formula & symmetry & case & functional & remark & result & measured \\
\hline
PtIr3GeSi3 & Pm & - & DFT-PBEsol & doubtful: it includes the strain energy of another functional's geometry & formation energy -0.67 eV/atom & - \\
zinc blende ZnSe & #216 & (001) biaxial strain, ε = -1% & Stillinger-Weber (force field) & - & volume 22.6 Å³/atom & unstrained ZnSe (F-43m): volume = 22.76 Å³/atom (diffraction) \\
ordered In0.5GaAl0.5O3 & #146 & (0001) biaxial strain, ε = +2.4% & DFT-PBEsol & - & energy relative to the unstrained cell 14.86 meV/atom; mean in-plane stress, positive in tension 9.793 GPa & - \\
BiOI & - & sheet, uniaxial strain of +1% parallel to the shortest primitive vector & DFT-PBE & - & electron affinity 4.87 eV & - \\
ZnCdTe2 & P3m1 & -2.25% uniaxial strain along [11-20] & bond-order (force field) & - & volume 30.4 Å³/atom & - \\
AuSbCl2I2 & #156 & pressure: 3 GPa & PBE+D3(BJ) & - & density of states within about 0.2 eV of the Fermi level 0.481 states/eV per atom & - \\
zinc blende CdSe & #216 & pressure: 4 GPa & DFT-PBE & without LO-TO splitting & highest zone-center phonon 178 cm-1 & CdSe (zincblende, F-43m) at ambient pressure: zone-centre TO phonon = 169 cm⁻¹ (300 K) \\
AsI3 & R-3 & at 1 GPa & rev-vdW-DF2 & - & hole mass (harmonic mean over directions) 0.791 m_e & - \\
FePt2Ni9 & #123 & uniaxial [001] strain of -2% & DFT-PBEsol & - & density of states within about 0.4 eV of the Fermi level 1.293 states/eV per atom; spin polarisation near the Fermi level -54.82 %; largest spin moment on one atom 2.841 μB & - \\
A15 Cr3Ge & - & uniaxial [110] strain of -2% & DFT-PBE & - & density of states within about 0.2 eV of the Fermi level 0.777 states/eV per atom; energy relative to the unstrained cell 5.093 meV/atom; uniaxial stress, positive in tension -6.854 GPa & - \\
Pb4SnSe4Te & R3m & -0.75% biaxial strain in the (0001) plane & DFT (LDA) & - & volume 28.5 Å³/atom & - \\
NbAg & #51 & - & DFT-PBE & doubtful: it includes the strain energy of another functional's geometry & formation energy 0.28 eV/atom & - \\